First-principles data

Cd<sub>2</sub>STe (Pmn2<sub>1</sub>)
functional: r²SCAN+rVV10
V/N: 29 A^3/atom

WMo<sub>3</sub>C<sub>4</sub> (Pmm2)
functional: r2SCAN meta-GGA
N(E) within ~0.2 eV of E<sub>F</sub>: 0.186 states/eV per atom

Zn3V2O8 (Cmce)
functional: r²SCAN+D3(BJ)-ATM
calculated band gap: 3.1 eV
experimental value: band gap = 2.96 eV (powder, UV-vis absorption edge with integrating sphere)

HfZrS<sub>2</sub>Te<sub>2</sub> (P-3m1), +1.5% biaxial strain in the (0001) plane
functional: vdW-DF
remark: doubtful
energy relative to the unstrained structure: 4.337 meV/atom

CdSe (Fm-3m), +2.4% biaxial strain in the (110) plane
functional: vdW-DF-cx
remark: without LO-TO splitting
highest phonon wavenumber at q = 0 (without LO–TO splitting): 107 cm⁻¹
experimental value: unstrained CdSe (phase not stated): zone-centre TO phonon = 171 cm⁻¹ (77 K, A1, Raman scattering)

HfZr<sub>2</sub>NbN<sub>4</sub> (Pmmm)
functional: r2SCAN meta-GGA
calculated band gap: 0.0 eV

V<sub>5</sub>Ni (Cmmm)
functional: HSE06 hybrid DFT
bulk elastic modulus: 210 GPa

InPCl6 (P312)
functional: HSE06+D3
V/N: 26 A^3/atom